According to SG4, orthorhombic NiAuY in Imma, #74 has a computed energy gap of 0.00 eV.

When Zn0.75Mg0.25S (alloy, P63mc) is measured, the band gap is 3.95 eV (film, 300 K, optical transmission). According to HSE06 hybrid DFT, MgZn3S4 in P-43m has a computed energy gap of 3.52 eV.

According to HSE06 hybrid DFT, rhombohedral Al3InN3As in R3m, #160 ((0001)-plane biaxial strain: -0.75%) has a computed energy gap of 0.00 eV.

At the MGGAC level, tetragonal Ba2NaSbO in P4/mmm, #123 shows a computed energy gap of 0.50 eV.

Experiment gives unstrained Rh3Ti (Pm-3m) a band gap of 0 eV (a metal, no gap). According to BEEF-vdW, cubic Rh3Ti in Pm-3m, #221 (+3% [111] uniaxial strain) has a computed energy gap of 0.00 eV.

At the mBJ level, orthorhombic LaSbS2F2 in Pmn21, #31 ((001)-plane biaxial strain: +0.75%) shows a computed energy gap of 2.47 eV.

According to HSE06 hybrid DFT, rhombohedral Zn4Cd3Se7 in R3, #146 has a computed energy gap of 1.90 eV.

Experiment gives TaNO (P21/c) a band gap of 2.4 eV (powder, metal-loaded photocatalyst). At the DFT (PBEsol) level, δ-TaNO shows a computed energy gap of 1.49 eV.

According to DFT (PBEsol), tetragonal ZnPdF4 in I-4, #82 has a computed energy gap of 1.45 eV.

At the HSE06 hybrid DFT level, monoclinic Ni2Cu3 in C2/m, #12 shows a computed energy gap of 0.00 eV.

According to r2SCAN meta-GGA, orthorhombic SrRa3O4 in Cmmm, #65 has a computed energy gap of 2.19 eV.

According to HSE06 hybrid DFT, hexagonal Cu3Ti3SiGe2 in P-62m, #189 (keeping the Sc3Cu3SiGe2 lattice) has a computed energy gap of 0.00 eV.

At the LAK level, trigonal MoAl2Ba3O9 in P-3m1, #164 (at 6 GPa) shows a computed energy gap of 2.20 eV.

At the HSE06 hybrid DFT level, orthorhombic Sc2SeS2 in Fdd2, #43 shows a computed energy gap of 1.59 eV.

According to HSE06 hybrid DFT, trigonal SnAu2In2 in P-3m1, #164 has a computed energy gap of 0.00 eV.

At the HSE06 hybrid DFT level, hexagonal AlNb4SiC2 in P-6m2, #187 shows a computed energy gap of 0.00 eV.

At the evGW0@r2SCAN level, Ba2Ta2O7 in Imma (+1.2% shear strain between [001] and [010]) shows a computed energy gap of 4.81 eV.

According to HISS+SOC, tetragonal ZnCd2CaTe4 in I-4, #82 has a computed energy gap of 2.07 eV.

According to r2SCAN meta-GGA, triclinic Cd6Se2TeS3 in P1, #1 has a computed energy gap of 1.12 eV.

At the optPBE-vdW level, hexagonal AlTa2TiC2 in P63/mmc, #194 shows a computed energy gap of 0.00 eV.

At the r2SCAN+rVV10 level, monoclinic Tl3La3S3TeSe2 in Cm, #8 shows a computed energy gap of 1.90 eV.

At the HISS level, tetragonal AlRu3Ti4 in P4/mmm, #123 shows a computed energy gap of 0.00 eV.

At the DFT-LDA level, hexagonal Zr4N2SbS in P-6m2, #187 shows a computed energy gap of 0.00 eV.

Experiment gives YGe (Cmcm) a band gap of 0 eV (metallic, no gap). At the HSE06 hybrid DFT level, monoclinic YGe in P21/m, #11 shows a computed energy gap of 0.00 eV.